Simulation summary

compound & space group & system & functional & remark & result & measured \\
\hline
Zn$_2$KBO$_3$Br$_2$ & R32 & - & DD-RSH-CAM & - & theoretical largest gap near E$_F$ 7.624 eV; theoretical E$_{LUMO}$ − E$_{HOMO}$ 7.624 eV & optical gap 5.93 eV (UV absorption) \\
1T-HfSe$_2$ & - & rhenium on the hafnium site, 1 in 18 & HSE06 & - & theoretical largest gap near E$_F$ 1.079 eV; theoretical E$_{LUMO}$ − E$_{HOMO}$ 1.079 eV; total magnetic moment per cell 3 μB; maximum local spin moment 2.142 μB & undoped HfSe2 (P-3m1): band gap 1.31 eV (20 K, transmittance and thermoreflectance) \\
ordered Pb$_4$SnS$_{2.5}$Te$_{2.5}$ & #1 & - & DD-RSH-CAM & - & theoretical largest gap near E$_F$ 0.643 eV; theoretical E$_{LUMO}$ − E$_{HOMO}$ 0.643 eV & - \\
Cu2CdSnSeTe3 & Cm & - & HSE06 & doubtful & theoretical largest gap near E$_F$ 0.659 eV & - \\